Computed values

With DFT-PBE, we obtain for orthorhombic CaAlF$_{5}$ (space group No. 20) a ΔH$_{f}$ of -3.64 eV per atom.
With DFT-HSE06, we obtain for bulk Janus 3R-MoSeS a calculated direct band gap of 2.03 eV.
With DFT-PBE, we obtain for tetragonal SmTe$_{2}$ (space group No. 139) a V/N of 30.5 Å^3/atom.
Calculations on rhombohedral CmHfTa$_{3}$C$_{5}$ (space group No. 160) with DFT-HSE06 yield a largest atom-resolved magnetic moment of 6.47 μ_B, a net magnetization of 0.67 T and an energy gain of the FM state over the most stable alternative spin configuration of 7 meV per magnetic atom.
With DFT-r2SCAN, we obtain for monoclinic CuInGaO$_{4}$ (space group No. 10) a density ρ of 6.44 g cm⁻³ and a cohesive energy E$_{c}$ of 4.52 eV per atom.
With DFT-PBE, we obtain for rock-salt YP (space group Fm-3m) a ΔH$_{f}$ of -1.67 eV per atom. Experiment gives YP (Fm-3m) a formation enthalpy of -1.6 eV/atom (NaCl type).
With DFT-r2SCAN, we obtain for orthorhombic Rb$_{2}$PtO$_{2}$ (space group No. 71) a density ρ of 7.27 g cm⁻³, an energy relative to competing phases of 19 meV/atom and a cohesive energy E$_{c}$ of 3.72 eV per atom.
Calculations on NbSeOF7 (space group P1) with r2SCAN+D4 yield a magnetic moment of 0.00 μB/atom.
Calculations on tetragonal CoS (space group No. 136) with DFT-r2SCAN yield a V/N of 18.5 Å^3/atom. Experimentally, CoS (P63/mmc) has a volume of 12.66 Å³/atom (diffraction).
With DFT-HSE06, we obtain for La2ZnTiO6 (space group R-3) a magnetic moment of 0.00 μB/atom.
Calculations on cubic Ac$_{2}$BiAs (space group No. 227) with r2SCAN+rVV10 yield a density ρ of 8.39 g cm⁻³, an energy relative to competing phases of 24 meV/atom, a cohesive energy E$_{c}$ of 4.83 eV per atom and a DOS at the Fermi level of 0.03 per eV per atom.
Calculations on Ba2InI3F2 (space group I4/mmm) with DFT-r2SCAN yield a density ρ of 4.85 g cm⁻³, an energy relative to competing phases of 45 meV/atom and a cohesive energy E$_{c}$ of 3.99 eV per atom.
Calculations on tetragonal Nb$_{5}$FeB$_{2}$ (space group No. 140) with DFT-r2SCAN yield a magnetic moment of 0.00 μB/atom.
With r2SCAN+rVV10 with independent particles and HSE06's gap, at 589 nm, we obtain for orthorhombic Cs$_{2}$CuVS$_{4}$ (space group No. 70) (gap: HSE06, wavelength: 589, thickness: 500) a n at 589 nm (for ħω < direct E$_{g}$) of 2.42 and a birefringence Δn at 589 nm for a photon energy below the direct gap of 0.357.
Calculations on cubic NaIn$_{2}$AlF$_{6}$ (space group No. 225) with an optimally tuned hybrid with spin-orbit coupling yield a calculated band gap of 5.79 eV.
Calculations on trigonal Ba$_{2}$H$_{3}$I (space group No. 164) with DFT-HSE06 yield a calculated direct band gap of 3.55 eV, a density ρ of 4.72 g cm⁻³ and an energy relative to competing phases of -12 meV/atom.